First-principles data

Calculations on UPtGe (space group P-62m) with PET-OMat-S (machine-learned potential) yield a G_VRH of 23.94 GPa, a Young's modulus (Voigt–Reuss–Hill average) of 67.24 GPa, a stiffness matrix element C11 of 134.6 GPa, a stiffness matrix element C12 of 98.87 GPa, a stiffness matrix element C13 of 108.8 GPa and a stiffness matrix element C33 of 171.5 GPa.
With WC, we obtain for Ce4CuPt3In2 (space group Amm2) a D(E) averaged from about 0.2 eV below to about 0.2 eV above EF of 1.924 states/eV per atom.
Calculations on KCoSe2 (space group C2/c) with vdW-DF-C09 (remark: not the ground state) yield a net magnetization of 0.00 Bohr magnetons per atom.
With r2SCAN, we obtain for HfIrCu (space group Cmcm) a unit cell dimension a of 4.193 angstrom, a unit-cell edge length b of 9.088 angstrom, a lattice parameter c of 5.058 angstrom, a density of 14.96 g/cm3 and an average distance from each atom to its closest neighbor of 2.615 angstrom.
With r2SCAN, we obtain for B7N3P3As (space group Imm2) a distance from boron to the furthest atom in its first coordination sphere of 1.963 angstrom.
Calculations on ScZr7 (space group Immm) with OFR2 yield a D(E) averaged from about 0.2 eV below to about 0.2 eV above EF of 0.737 states/eV per atom.
Calculations on Nb2MoS2Se4 (space group P3m1) with vdW-DF2 yield a D(E) averaged from about 0.2 eV below to about 0.2 eV above EF of 0.709 states/eV per atom.
With PBEsol, we obtain for perovskite SrFeO3 (+2% equibiaxial strain in (001)) a net magnetization of 0.69 Bohr magnetons per atom. As measured, unstrained SrFeO3 (Pm-3m) has a saturation moment per atom of 0.7 μB (in a saturating field, 4 K, pulsed-field magnetization along [111]).
Calculations on B4NP2As (space group Pmm2) with vdW-DF3-opt2 yield a calculated band-gap energy of 0.00 eV.
Calculations on PtI2Br (space group C2/c) (+2% biaxial strain in the (001) plane) with r2SCAN yield a strain energy Es of 1.609 meV atom⁻¹ and an average in-plane normal stress (+ tensile, − compressive) of 0.392 GPa.
Calculations on Pt2NiCuAl6 (space group P3m1) with r2SCAN+rVV10 yield a mean atomic volume of 15.0 Å³ per atom.
With PBEsol, we obtain for ScAuSn (space group P-6m2) a D(E) averaged from about 0.2 eV below to about 0.2 eV above EF of 0.512 states/eV per atom, a mean Fermi velocity ⟨vF⟩ of 5.025 10⁵ m/s, a G_VRH of 44.27 GPa, a Young's modulus (Voigt–Reuss–Hill average) of 116.2 GPa, a relative total energy (P-62m phase taken as zero) of -4.77 meV atom⁻¹ and a Poisson's ratio from the Hill-averaged bulk and shear moduli of 0.313.
With PBEsol, we obtain for Hf4MnFe3 (space group P4/mmm) (at 8 GPa) a D(E) averaged from about 0.2 eV below to about 0.2 eV above EF of 0.583 states/eV per atom and a maximum spin magnetic moment on a single atom of 0.028 Bohr magnetons.
Calculations on HfTaTeSSe2 (space group Pm) with r2SCAN+rVV10 yield a unit cell dimension a of 6.287 angstrom, a unit-cell edge length b of 3.620 angstrom, a lattice parameter c of 25.32 angstrom, a density of 7.803 g/cm3, an average distance from each atom to its closest neighbor of 2.604 angstrom and an angle β between the conventional lattice vectors a and c of 90.06 °.
Calculations on La5AuS8 (space group I-4) with r2SCAN yield a CBM effective mass of 0.78 m_e.
Calculations on Sc4ZrCd5 (space group P4/mmm) with PBEsol yield a stiffness matrix element C33 of 97.14 GPa, a stiffness matrix element C44 of 65.93 GPa, a Poisson's ratio from the Hill-averaged bulk and shear moduli of 0.310, a speed of sound (longitudinal, polycrystalline) of 4.407 km s⁻¹, a shear sound speed (polycrystalline) of 2.310 km s⁻¹ and an elastic Debye temperature θD of 278.5 K.